Calculated properties

## alpha-gallium
DFT (PBEsol) results
remark: without LO-TO splitting
highest phonon wavenumber at q = 0 (without LO–TO splitting): 240 cm^-1
lab value: highest zone-centre phonon = 246 cm⁻¹ (Raman scattering)

## Cd<sub>2</sub>ZnSeTe<sub>2</sub> [P3m1], +1.5% biaxial strain in the (0001) plane, other dimensions held
PET-OMAD-S (machine-learned potential) results
remark: without LO-TO splitting
highest phonon wavenumber at q = 0 (without LO–TO splitting): 183 cm^-1

## MoSnSi [P3<sub>2</sub>12], -2% biaxial strain in the (0001) plane
r²SCAN+D3(BJ) results
remark: without LO-TO splitting
highest phonon wavenumber at q = 0 (without LO–TO splitting): 349 cm^-1

## Cd<sub>3</sub>BeSe<sub>2</sub>Te<sub>2</sub> [P3m1]
SevenNet-l3i5+D3(BJ) (machine-learned potential) results
remark: without LO-TO splitting
highest phonon wavenumber at q = 0 (without LO–TO splitting): 389 cm^-1

## Sn<sub>2</sub>GeSi [P-4m2]
DFT (PBEsol) results
remark: without LO-TO splitting
highest phonon wavenumber at q = 0 (without LO–TO splitting): 324 cm^-1

## niobium arsenide (NbAs) [I4<sub>1</sub>md], +3% uniaxial strain along [100], other dimensions held
DFT (PBE) results
remark: without LO-TO splitting
highest phonon wavenumber at q = 0 (without LO–TO splitting): 248 cm^-1
lab value: unstrained NbAs (non-centrosymmetric body-centred tetragonal (NbAs type), I41md): highest zone-centre phonon = 268.2 cm⁻¹ (single crystal, 300 K, polarized micro-Raman)

## Sc<sub>2</sub>Si<sub>3</sub>N<sub>4</sub>O<sub>3</sub> [P-42<sub>1</sub>m]
DFT (PBE) results
remark: without LO-TO splitting
highest phonon wavenumber at q = 0 (without LO–TO splitting): 1059 cm^-1

## cubic STO [Pm-3m], +4.5% biaxial strain in the (001) plane
DFT (PBE) results
remark: without LO-TO splitting
highest phonon wavenumber at q = 0 (without LO–TO splitting): 504 cm^-1
lab value: unstrained SrTiO3 (cubic perovskite, Pm-3m): highest zone-centre phonon = 544 cm⁻¹ (single crystal, 300 K, infrared ellipsometry)

## InAlP2 [P-4m2], +0.8% biaxial strain in the (001) plane
PET-MAD-S 1.6 (machine-learned potential) results
remark: without LO-TO splitting
highest phonon wavenumber at q = 0 (without LO–TO splitting): 402 cm^-1

## cooperite (platinum monosulfide), +1.5% biaxial strain in the (001) plane
GFN1-xTB (tight binding) results
remark: doubtful: it relaxed to a cell whose proportions differ from the given one's by over 8%; without LO-TO splitting
highest phonon wavenumber at q = 0 (without LO–TO splitting): 375 cm^-1

## Si<sub>7</sub>Ge<sub>4</sub>Sn<sub>3</sub> [Cm]
optB88-vdW results
remark: without LO-TO splitting
highest phonon wavenumber at q = 0 (without LO–TO splitting): 453 cm^-1

## Na3Cd [Fm-3m]
PET-OMat-S (machine-learned potential) results
remark: without LO-TO splitting
highest phonon wavenumber at q = 0 (without LO–TO splitting): 136 cm^-1

## L10 NiPt [P4/mmm]
SevenNet-0 (machine-learned potential) results
remark: without LO-TO splitting
highest phonon wavenumber at q = 0 (without LO–TO splitting): 221 cm^-1

## wurtzite ZnO [P63mc], -1.6% uniaxial strain along [1-100]
Tersoff (force field) results
remark: without LO-TO splitting
highest phonon wavenumber at q = 0 (without LO–TO splitting): 708 cm^-1
lab value: unstrained ZnO (P63mc): highest zone-centre phonon = 551.7 cm⁻¹ (single crystal, 10 K, inelastic neutron scattering)

## BaSrNbZrO<sub>6</sub> [Pmmm]
MACE-MPA-0 (machine-learned potential) results
remark: without LO-TO splitting
highest phonon wavenumber at q = 0 (without LO–TO splitting): 621 cm^-1

## RbYOTe [Pmm2], -2.25% biaxial strain in the (001) plane
DFT (PBEsol) results
remark: without LO-TO splitting
highest phonon wavenumber at q = 0 (without LO–TO splitting): 415 cm^-1

## AlIn<sub>5</sub>N<sub>6</sub> [Cm]
GFN1-xTB (tight binding) results
remark: without LO-TO splitting
highest phonon wavenumber at q = 0 (without LO–TO splitting): 473 cm^-1

## rubidium tin bromide (RbSnBr<sub>3</sub>) [Pm-3m], -1% biaxial strain in the (111) plane
PET-MAD-S 1.6+D3(BJ) (machine-learned potential) results
remark: without LO-TO splitting
highest phonon wavenumber at q = 0 (without LO–TO splitting): 77 cm^-1

## MgCu<sub>4</sub>O<sub>5</sub> [R-3m]
MACE-MPA-0 (machine-learned potential) results
remark: without LO-TO splitting
highest phonon wavenumber at q = 0 (without LO–TO splitting): 464 cm^-1

## WSSe, two-dimensional crystal, -1.2% biaxial strain in its plane
Stillinger-Weber (force field) results
remark: without LO-TO splitting
highest phonon wavenumber at q = 0 (without LO–TO splitting): 482 cm^-1

## SrIn2P2 [P63/mmc]
DFT (PBEsol) results
remark: without LO-TO splitting
highest phonon wavenumber at q = 0 (without LO–TO splitting): 276 cm^-1

## t-hafnia, +3% uniaxial strain along [100]
DFT (PBE) results
remark: without LO-TO splitting
highest phonon wavenumber at q = 0 (without LO–TO splitting): 643 cm^-1
lab value: unstrained HfO2 (P21/c): highest zone-centre phonon = 773 cm⁻¹ (Raman scattering)

## monoclinic indium monoselenide, +2.25% biaxial strain in the (010) plane
PBE+D3(BJ) results
remark: without LO-TO splitting
highest phonon wavenumber at q = 0 (without LO–TO splitting): 200 cm^-1
lab value: unstrained InSe (gamma (layered), R3m): highest zone-centre phonon = 227 cm⁻¹ (Raman)

## NiPtCu<sub>6</sub> [Fm-3m]
DFT (PBE) results
remark: without LO-TO splitting
highest phonon wavenumber at q = 0 (without LO–TO splitting): 256 cm^-1

## V3Al2N [P4132]
PET-OMat-S (machine-learned potential) results
remark: without LO-TO splitting
highest phonon wavenumber at q = 0 (without LO–TO splitting): 577 cm^-1

## chromium mononitride (CrN) [P-6m2]
PET-MAD-S 1.6 (machine-learned potential) results
remark: without LO-TO splitting
highest phonon wavenumber at q = 0 (without LO–TO splitting): 547 cm^-1
lab value: CrN (Fm-3m): highest zone-centre phonon = 403 cm⁻¹ (film, 300 K, far-infrared ellipsometry)

## rock-salt sodium bromide [Fm-3m], +2.4% biaxial strain in the (001) plane, other dimensions held
PBE+D3(BJ) results
remark: without LO-TO splitting
highest phonon wavenumber at q = 0 (without LO–TO splitting): 149 cm^-1
lab value: NaBr (Fm-3m): highest zone-centre phonon = 135 cm⁻¹ (film, far-infrared transmission)

## Cd3S2Te [P3m1], -3% biaxial strain in the (0001) plane
DFT-LDA results
remark: without LO-TO splitting
highest phonon wavenumber at q = 0 (without LO–TO splitting): 309 cm^-1

## gallium(III) oxide (Ga<sub>2</sub>O<sub>3</sub>) [R3m]
AM05 results
remark: without LO-TO splitting
highest phonon wavenumber at q = 0 (without LO–TO splitting): 677 cm^-1
lab value: Ga2O3 (C2/m): highest zone-centre phonon = 767 cm⁻¹ (at room temperature, by Raman scattering, on a single crystal)

## CaCdAsBr [Pmm2], at 2 GPa
DFT (PBE) results
remark: without LO-TO splitting
highest phonon wavenumber at q = 0 (without LO–TO splitting): 201 cm^-1

## CN₅Nb₇W [Amm2, #38]
SevenNet-l3i5 (machine-learned potential) results
remark: without LO-TO splitting
highest phonon wavenumber at q = 0 (without LO–TO splitting): 572 cm^-1

## HfNb<sub>3</sub>N<sub>4</sub> [Imm2]
PET-OMat-S (machine-learned potential) results
remark: without LO-TO splitting
highest phonon wavenumber at q = 0 (without LO–TO splitting): 641 cm^-1